cubic PtW3 [#223], biaxial ε_∥ = +1%, (001) plane
functional: r²SCAN
volume: 16.0 Å³/atom

rhombohedral BaF6Ir [#166]
functional: r²SCAN
volume: 14.7 Å³/atom
experiment: BaF6Ir (R-3): volume 14.38 Å³/atom (293 K, diffraction)

orthorhombic B3Cr2 [#63]
functional: optB86b-vdW
volume: 7.8 Å³/atom
experiment: volume 8.10 Å³/atom (diffraction)

CaMgTi4O10 [Amm2]
functional: PBEsol
volume: 13.8 Å³/atom

monoclinic Co2Ni3Pt2 [#8]
functional: r²SCAN
volume: 12.2 Å³/atom

trigonal OZn [#156], biaxial ε_∥ = +3.6%, (0001) plane
functional: rigid-ion Morse (force field)
volume: 11.9 Å³/atom
experiment: unstrained OZn (P63mc): volume 11.80 Å³/atom (diffraction)

monoclinic Cs2HfPbSe4 [#10]
functional: PBEsol
volume: 31.1 Å³/atom

Au2Pb [Fd-3m]
functional: AM05
volume: 20.9 Å³/atom
experiment: volume 20.75 Å³/atom (diffraction)

hexagonal AuMgNb [#194]
functional: AM05
volume: 17.2 Å³/atom

D019 AlTi3, biaxial ε_∥ = +2.4%, (10-10) plane
functional: PBEsol
volume: 16.6 Å³/atom
experiment: unstrained AlTi3 (P63/mmc): volume 16.72 Å³/atom (300 K, diffraction)

cubic FeTa3 [#223]
functional: AM05
volume: 15.8 Å³/atom

hexagonal CNNbY [#187]
functional: r²SCAN
volume: 12.7 Å³/atom

trigonal C2Ge2TiW3 [#156]
functional: PBEsol
volume: 13.1 Å³/atom

orthorhombic As7B2GaIn4 [#44]
functional: r²SCAN
volume: 22.8 Å³/atom

tetragonal Pd6TaZn [#123]
functional: HSE12s
volume: 14.9 Å³/atom

In3Bi3Te5Se [Cm]
functional: HISS
volume: 34.3 Å³/atom

monoclinic IrLa4S2Se [#10], under uniaxial strain of +2.4% in the [001] direction
functional: PET-OMAD-S (machine-learned potential)
volume: 25.9 Å³/atom

trigonal CNb2 [#164], biaxial ε_∥ = +0.75%, (10-10) plane
functional: r²SCAN
volume: 14.3 Å³/atom

orthorhombic HgPbSn2Te4 [#74], Imma configuration, 62% heteroatomic pairs
functional: r²SCAN
volume: 32.0 Å³/atom

In2SeS [P2/m]
functional: AM05
volume: 25.3 Å³/atom

orthorhombic CoMn5Sn6 [#71]
functional: SevenNet-0 (machine-learned potential)
volume: 18.7 Å³/atom

tetragonal AgCu5Nb2Ti2 [#99]
functional: r²SCAN
volume: 14.6 Å³/atom

HgBiAsSe [R3m]
functional: r²SCAN
volume: 33.0 Å³/atom

rhombohedral BrCsF6 [#166]
functional: r²SCAN
volume: 18.4 Å³/atom
experiment: BrCsF6 (R-3): volume 17.48 Å³/atom (diffraction)

hexagonal MoO3 [#191]
functional: PET-OMat-S (machine-learned potential)
volume: 10.9 Å³/atom
experiment: MoO3 (Pnma): volume 12.68 Å³/atom (diffraction)

monoclinic AgCo2Ni5 [#3], biaxial ε_∥ = +0.75%, (001) plane
functional: PET-OMat-S (machine-learned potential)
volume: 11.8 Å³/atom

monoclinic Co2FeNiPt4 [#10], biaxial ε_∥ = +1%, (100) plane
functional: PET-OMat-S (machine-learned potential)
volume: 13.6 Å³/atom

chalcopyrite ZnSiAs2 [I-42d]
functional: PBEsol
volume: 21.4 Å³/atom

monoclinic ordered In0.4Al0.2Ga0.4P0.8As0.2 [#8]
functional: HSE06
volume: 22.8 Å³/atom

Ge3O4 [Pbam]
functional: MS-PBEl
volume: 13.0 Å³/atom

triclinic As2BGa3PSb [#1]
functional: HSE06
volume: 20.8 Å³/atom

rhombohedral CsErS2 [#166]
functional: PBEsol
volume: 27.8 Å³/atom